[PBE+U] spinel CdCr2S4, ferromagnetic configuration: magnetic moment = 0.86 μ_B/atom; vs observed: CdCr2S4 (Fd-3m): saturation moment per atom = 0.8286 μB (single crystal, 4.5 K, SQUID magnetometry at 1 T)
[SevenNet-0 (machine-learned potential)] Pb4C3Ge (Cm): Hill shear modulus = 10.75 GPa, modulus of elasticity (Hill average) = 29.68 GPa
[GFN1-xTB (tight binding)] TiMoS5 (Pmn2_1), P = 4 GPa: density of electronic states g(E) within roughly 0.4 eV on either side of the Fermi level = 0.731 states/eV per atom
[PBE+D3(BJ)] PrBiSe2Cl2 (P4mm): mass per unit volume = 6.600 g/cc, ⟨dNN⟩ = 2.824 Å, cell length a = 4.309 Å, c-axis lattice parameter = 7.844 Å, average Se-site bond length (first coordination sphere) = 3.042 Å
[GGA-PBE] RbNaHI (P4mm), uniaxially strained by +2% along [001], zero transverse strain: lowest Γ-point phonon frequency excluding acoustic modes (imaginary reported as negative) = 34.80 1/cm, average high-frequency dielectric constant = 2.751, polarization-averaged long-wavelength refractive index = 1.659, ne − no = -0.056
[RPBE] CuNb (Pm-3m) (remark: doubtful): density of electronic states g(E) within roughly 0.2 eV on either side of the Fermi level = 0.664 states/eV per atom
[SevenNet-l3i5 (machine-learned potential)] CdGeTi2O6 (R3), keeping the MgGeTi2O6 lattice (remark: without LO-TO splitting): highest phonon wavenumber at q = 0 (without LO–TO splitting) = 653 1/cm
[SevenNet-l3i5 (machine-learned potential)] GeSi3O8 (C2): mean atomic volume = 15.4 A^3/atom